Simulation summary

According to GW (G0W0 from PBE), rubidium fluoride (space group Fm-3m, cubic) (with the lattice vectors of CsF) has a calculated VBM–CBM gap of 8.35 eV. Experimentally, unstrained RbF (Fm-3m) has an optical gap of 9.5 eV (lowest absorption peak). According to GW (G0W0 from LDA), lithium antimonide (space group Fm-3m, cubic) (shear strain of +1.8% between the [001] and [110] directions) has a calculated VBM–CBM gap of 1.27 eV. In experiments on unstrained Li3Sb (β, Fm-3m), the band gap is 1.25 eV. At the PBEsol level, CrB-type niobium monoboride (+1% strain along the [010] axis, no transverse cell relaxation) shows a calculated VBM–CBM gap of 0.00 eV. As measured, unstrained NbB (Cmcm) has a band gap of 0 eV (a metal, no gap). At the r2SCAN level, Pb3SiO8 (space group Immm, orthorhombic) shows a calculated VBM–CBM gap of 0.00 eV. According to PBEsol, BaLiAs (space group P63/mmc, hexagonal) has a calculated VBM–CBM gap of 0.80 eV. At the HSE06@PBE level, ordered In0.5Ga0.5N (space group R3m, rhombohedral) (+1.5% axial strain in the [0001] direction) shows a calculated VBM–CBM gap of 1.12 eV. Measurements on In0.5Ga0.5N (alloy, wurtzite, P63mc) find a band gap of 1.75 eV (film, 295 K, optical absorption). According to PBEsol, TiCu2Al (space group P2/m) (on the lattice of NiCu2Al) has a calculated VBM–CBM gap of 0.00 eV. According to B3LYP, Al2InPAs2 (space group I-4m2, tetragonal) (+1.5% equibiaxial strain in (001)) has a calculated VBM–CBM gap of 2.43 eV.